Calculated properties

rhombohedral AgAlTe2 (R-3m, No. 166), on the lattice of InAlTe2 by TASK -> theoretical band gap Eg 0.0 eV; vs lab value: unstrained AgAlTe2 (I-42d): band gap 2.3 eV
rhombohedral LiMgSeI (R3m, No. 160) by evGW0@r2SCAN -> theoretical band gap Eg 5.2 eV
orthorhombic Ta3MoSi2 (Cmmm, No. 65) by r²SCAN -> theoretical band gap Eg 0.0 eV
rhombohedral HfNbC (R3m, No. 160) by HISS+SOC -> theoretical band gap Eg 0.0 eV